Calculated properties

According to GGA-PBE, Al2AsSb (R3m) has a cell parameter a of 4.230 Å, a lattice parameter c of 20.77 Å, a theoretical density of 3.879 g cm⁻³, an average distance from each atom to its closest neighbor of 2.542 Å, a shortest Sb nearest-neighbour distance of 2.637 Å and a maximum first-shell bond length around antimony of 2.689 Å. According to r²SCAN, AlScBiLaO6 (P4/n) (remark: doubtful: it includes the strain energy of another functional's geometry) has an enthalpy of formation of -3.07 eV per atom. According to MACE-MPA-0 (machine-learned potential), cubic perovskite potassium nickel trifluoride (Pm-3m) (+0.75% biaxial strain in the (001) plane) (remark: not the ground state; without LO-TO splitting) has an ω_max(Γ) of 407 cm⁻¹. As measured, unstrained KNiF3 (cubic perovskite, Pm-3m) has a highest zone-centre phonon of 446 cm⁻¹ (infrared-active stretching mode, infrared spectroscopy). According to PBE+D3(BJ), titanium(IV) sulfide (P63/mmc) has an energy relative to the Fd-3m phase of 134.8 meV/atom. According to GGA-PBEsol, AlInZnO4 (Imma) (-3% uniaxial strain along [010]) (remark: doubtful) has a directional harmonic mean hole mass ⟨1/mh*⟩⁻¹ of 1.773 m_e. At the GGA-PBEsol level, Ni2PAs (Amm2) (Amm2 order with 50% unlike pairs) shows an enthalpy of formation of -0.41 eV per atom. According to GW (G0W0@PBE), SnHfO4 (Cmmm) (+3% biaxial strain in the (001) plane) has a computed bandgap energy of 3.72 eV. According to SCAN, Al4SbAs3 (P-43m) (+1.5% uniaxial strain along [001]) has a directional harmonic mean hole mass ⟨1/mh*⟩⁻¹ of 0.214 m_e. At the SevenNet-0 (machine-learned potential) level, hexagonal gadolinia (-4.5% uniaxial strain along [1-100], other dimensions held) (remark: without LO-TO splitting) shows an ω_max(Γ) of 483 cm⁻¹. When unstrained Gd2O3 (Ia-3) is measured, the highest zone-centre phonon is 569 cm⁻¹ (powder, Raman). At the PBE+D3(BJ) level, TaBiTe4 (Pmn21) (-0.8% biaxial strain in the (001) plane) shows an atomic volume of 30.2 A^3/atom. At the GGA-PBEsol level, NaYIr5Ag5 (Cmm2) (at 6 GPa) shows an atomic volume of 17.5 A^3/atom. At the PET-OMAD-S (machine-learned potential) level, Bi2Sn2Ni3 (C2/m) (+4.5% biaxial strain in the (001) plane, other dimensions held) shows an E_strain of 40.79 meV/atom and an avg. in-plane stress (+ = tension) of 6.719 GPa. At the GGA-PBEsol level, MnLi7As4 (P-42m) shows a density of states within about 0.4 eV of the Fermi energy of 0.257 states/eV per atom, an electron spin polarization in an energy window around EF of 72.35 % and a largest single-site spin moment (m_max) of 2.282 Bohr magnetons. At the GLLB-SC level, Sc2Ge2Te5 (P-3m1) (-0.5% biaxial strain in the (11-20) plane) shows a computed minimum direct band gap of 1.220 eV. According to rVV10, Ge4SSe2Te (Cm) has an atomic volume of 25.7 A^3/atom. At the PET-OMat-S (machine-learned potential) level, SnGe8Si (Cm) (remark: without LO-TO splitting) shows an ω_max(Γ) of 361 cm⁻¹.